Computed values

CaAg2GeS4 in I222, -0.75% uniaxial strain along [100] by HSE06 => calculated lowest direct bandgap 1.767 eV
LuZnPO in R-3m by r2SCAN0 => calculated lowest direct bandgap 2.648 eV
calcium hexafluorotitanate in Fm-3m by TPSSh => calculated lowest direct bandgap 6.188 eV
Ca3SiO in Imma by HSE06 => calculated lowest direct bandgap 0.530 eV [experimental value: band gap 0.87 eV (powder, diffuse reflectance)]